First-principles data

In6BAs7 (space group No. 160); PET-MAD-S 1.6 (machine-learned potential); volume per atom: 26.4 A^3/atom
MnBaPF (space group No. 129); MACE-MPA-0 (machine-learned potential) (remark: doubtful: it relaxed to a cell whose proportions differ from the given one's by over 8%); volume per atom: 19.6 A^3/atom [expt.: volume = 20.75 Å³/atom (293 K, diffraction)]